First-principles data

LiCdBi in F-43m by r²SCAN+rVV10 => volume 26 Å³ per atom
monoclinic ErNi2ScO5 (erbium nickel scandium oxide) in P2/c by HSE06 => volume 11 Å³ per atom
tetragonal BaTi2Se5 (barium titanium selenide) in I4/mmm by r2SCAN => volume 29 Å³ per atom
monoclinic YPSe3 in P21/c by r²SCAN+rVV10 => volume 25 Å³ per atom
Bi2TeSe6 in R-3m by r²SCAN+rVV10 => volume 29 Å³ per atom
RbCeHgO3 in Amm2 by r2SCAN => volume 19 Å³ per atom
lautite (CuAsS) by r2SCAN => volume 19 Å³ per atom; vs measured: volume 19.35 Å³/atom (298 K, diffraction)
cubic Ba2CePdO6 (barium cerium palladium oxide) in Fm-3m by HSE06 => volume 15 Å³ per atom
trigonal InSi2Sb in P3 by r²SCAN+rVV10 => volume 27 Å³ per atom
trigonal Pd3Te4 (palladium telluride) in P-3m1 by r²SCAN+rVV10 => volume 23 Å³ per atom
GaMo3N5 in Pna21 by r²SCAN+rVV10 => volume 11 Å³ per atom
Tm2S3 in P-62m by r2SCAN => volume 29 Å³ per atom; vs measured: Tm2S3 (R-3c): volume 24.11 Å³/atom (diffraction)
tetragonal HfAl3Si (hafnium aluminum silicide) in I-4m2 by r2SCAN => volume 17 Å³ per atom
AuSbS3 in Pmmm by r²SCAN+rVV10 => volume 24 Å³ per atom
alpha-Bi2O2(SeO3), no spin by r²SCAN+rVV10 => volume 16 Å³ per atom; vs measured: Bi2O2(SeO3) (Aem2): volume 15.91 Å³/atom (293 K, diffraction)
MnPd3Au5 in Imm2 by r2SCAN => volume 16 Å³ per atom